First-principles data

| Crystal | Symmetry | System | Method | Remark | Result | measured |
|---|---|---|---|---|---|---|
| wakefieldite (yttrium orthovanadate) | - | +1.5% uniaxial strain along [001] | DFT (r2SCAN) | - | lattice constant a 7.099 Å; lattice constant c 6.391 Å; density 4.204 g/cm³; mean distance to the nearest neighbour 1.811 Å; shortest distance from V to its first shell of neighbours 1.714 Å; longest distance from V to its first shell of neighbours 1.714 Å | unstrained YVO4 (I41/amd): density 4.22 g/cm³ (298 K); unstrained YVO4 (zircon type, I41/amd): a = 7.123, c = 6.292 Å |
| LaTlSSe | P-6m2 | on the lattice of YTlSSe | DFT (r2SCAN) | - | calculated smallest direct gap 2.268 eV | - |
| Fe2O5 | C2/m | on the lattice of Ru2O5 | PET-OMat-S (machine-learned potential) | without LO-TO splitting | top optical phonon 550 cm-1 | - |
| Sr$_{4}$GeTe$_{5}$ | I4/mmm | on the lattice of Sr4SnTe5 | optB86b-vdW | - | calculated smallest direct gap 1.220 eV | - |
| HfTaIr4Zn2 | P4/mmm | - | DFT (PBEsol) | - | density of states within about 0.2 eV of the Fermi level 0.285 states/eV per atom; shear modulus (Hill average) 95.28 GPa; Young's modulus (Hill average) 253.7 GPa; elastic constant C11 342.1 GPa; elastic constant C12 178.3 GPa; elastic constant C13 224.5 GPa | - |
| YBO$_{2}$Se | Cmc2$_{1}$ | - | DFT (PBEsol) | - | static permittivity 10.1 | - |
| ordered Ga$_{0.4}$Al$_{0.6}$N | Imm2 | at 15 GPa | PET-OMat-S (machine-learned potential) | - | mean lattice thermal conductivity at 300 K 126.2 W/(m K); mean lattice thermal conductivity at 300 K with a single isotope of each element 135.2 W/(m K) | - |
| SrCaAgAs | F$\bar{4}$3m | - | AM05 | - | volume 25.4 Å³/atom | - |
| δ-AuSn | P63/mmc | +2.4% biaxial strain in the (0001) plane | r2SCAN+D3(BJ) | - | density of states within about 0.2 eV of the Fermi level 0.318 states/eV per atom; mean Fermi velocity 12.00 10⁵ m/s; mean in-plane stress, positive in tension 3.825 GPa | - |
| SrBrCl | F$\bar{4}$3m | - | DD-r2SCANH | - | calculated band gap 7.43 eV | - |
| MgZn5Se6 | P3m1 | - | SOGGA | - | mean electronic relative permittivity 6.875; long-wavelength refractive index (mean over directions) 2.622; birefringence (extraordinary less ordinary index) -0.007 | - |
| Fe$_{4}$Pd$_{6}$ZnAg | I4/mmm | - | hybrid DFT (HSE06) | doubtful: the cell isn't fully relaxed | calculated band gap 0.00 eV | - |
| CaCuP | P6$_{3}$/mmc | - | RPA@r2SCAN | - | energy of formation -0.94 eV/atom | - |
| Sb$_{2}$InGaS$_{6}$ | R3 | - | revTPSS | - | volume 23.7 Å³/atom | - |
| Pb$_{4}$Cd$_{2}$Se$_{5}$Te | P$\bar{3}$m1 | +0.75% biaxial strain in the (0001) plane | DFT (PBEsol) | without LO-TO splitting | top optical phonon 150 cm-1 | - |
| RbKPtC$_{2}$ | P3m1 | - | DFT (r2SCAN) | - | mean electron mass 0.28 m_e | - |
| MnGa$_{4}$ | Im$\bar{3}$m | +1% biaxial strain in the (001) plane | PET-OMat-S (machine-learned potential) | - | highest zone-centre vibration of the computed cell 306.0 cm⁻¹; energy relative to the unstrained cell 1.691 meV/atom; mean in-plane stress, positive in tension 1.542 GPa | - |
| CaZn$_{2}$P$_{2}$ | P$\bar{3}$m1 | -1.5% biaxial strain in the (0001) plane | DFT (PBEsol) | without LO-TO splitting | top optical phonon 303 cm-1 | - |
| Ga$_{4}$AlSb$_{4}$As | I$\bar{4}$m2 | - | DFT (PBEsol) | - | elastic constant C33 82.56 GPa; elastic constant C44 39.25 GPa; Poisson's ratio (Hill average) 0.255; Vickers hardness (empirical estimate) 4.776 GPa; longitudinal speed of sound in a polycrystal 4.280 km/s; transverse speed of sound in a polycrystal 2.455 km/s | - |
| 1T-tantalum diselenide | - | -0.8% uniaxial strain along [11-20] | rev-vdW-DF2 | - | volume 22.1 Å³/atom | unstrained TaSe2 (P63/mmc): volume 21.58 Å³/atom (diffraction) |
| Au$_{5}$In | R32 | - | DFT (r2SCAN) | - | energy of formation -0.10 eV/atom | - |
| hexagonal Fe$_{3}$Sn | - | -2.4% biaxial strain in the (0001) plane | r2SCAN+SOC | - | net moment 1.96 μB/atom | unstrained Fe3Sn (P63/mmc): saturation moment per atom 1.7 μB (single crystal, 2 K, SQUID magnetometry) |
| AcBr$_{2}$I | Cmcm | +3% uniaxial strain along [010] | DFT (PBEsol) | - | energy relative to the unstrained cell 2.022 meV/atom; uniaxial stress, positive in tension 0.561 GPa | - |
| TaMo$_{4}$ | I4/m | +1.2% biaxial strain in the (001) plane | CHGNet 0.3.0 (machine-learned potential) | - | lowest optical phonon at the zone centre (negative if imaginary) 51.90 cm⁻¹ | - |